DFT results

HgPbSe₂ in No. 123 by PBEsol -> mean density of states in a window of roughly ±0.2 eV centred on EF 0.269 states/eV per atom, mean carrier speed at the Fermi energy 6.717 10⁵ m/s, Hill-averaged shear modulus GH 21.67 GPa, modulus of elasticity (Hill average) 57.89 GPa, C11 86.27 GPa, C12 56.82 GPa
B2 AuCd, biaxial ε∥ = +1.6%, (001) plane by LDA+SOC -> mean density of states in a window of roughly ±0.2 eV centred on EF 0.243 states/eV per atom, mean carrier speed at the Fermi energy 14.71 10⁵ m/s
HfPdSi₂ in No. 51, lattice fixed to that of HfNiSi₂ by PBE -> mean density of states in a window of roughly ±0.2 eV centred on EF 0.471 states/eV per atom
Al₂CoRh in No. 123 by PBE -> mean density of states in a window of roughly ±0.2 eV centred on EF 0.349 states/eV per atom, mean carrier speed at the Fermi energy 3.851 10⁵ m/s
Co₃Ga₃MnPb in No. 146, biaxial ε∥ = -1%, (0001) plane by PW91 (remark: doubtful) -> mean density of states in a window of roughly ±0.2 eV centred on EF 0.418 states/eV per atom, spin polarization near EF -13.86 %
C15 HfNi2 in Fd-3m by LDA -> mean density of states in a window of roughly ±0.2 eV centred on EF 0.670 states/eV per atom
Al₅AuCo₂MnPt in No. 6, lattice fixed to that of Al₅Co₂MnPtNi by LDA -> mean density of states in a window of roughly ±0.2 eV centred on EF 0.589 states/eV per atom, spin polarization near EF -4.07 %, max. atomic spin moment ms 0.891 Bohr magnetons
high-temperature cubic Ni₃Sn by PW91 -> mean density of states in a window of roughly ±0.2 eV centred on EF 0.736 states/eV per atom, mean carrier speed at the Fermi energy 4.503 10⁵ m/s
CdGe₂O₅Sn in No. 156 by r2SCAN+rVV10 -> mean density of states in a window of roughly ±0.2 eV centred on EF 0.082 states/eV per atom
MoN₃W₂ in No. 187, +2% equibiaxial strain in (0001), other strain components zero by PBE -> mean density of states in a window of roughly ±0.2 eV centred on EF 0.563 states/eV per atom, energy relative to the unstrained structure 19.52 meV atom⁻¹, avg. in-plane stress (+ = tension) 14.25 GPa
CCr₄NSn₂ in No. 164 by WC -> mean density of states in a window of roughly ±0.2 eV centred on EF 0.712 states/eV per atom, spin polarization near EF -10.65 %, max. atomic spin moment ms 1.113 Bohr magnetons
FeNi in R-3m by PBE -> mean density of states in a window of roughly ±0.2 eV centred on EF 0.898 states/eV per atom, mean carrier speed at the Fermi energy 3.497 10⁵ m/s, spin polarization near EF -45.93 %, max. atomic spin moment ms 2.430 Bohr magnetons [measured: FeNi (alloy, Fm-3m): ordered moment = 2.6 μB (for Fe, neutron diffuse scattering)]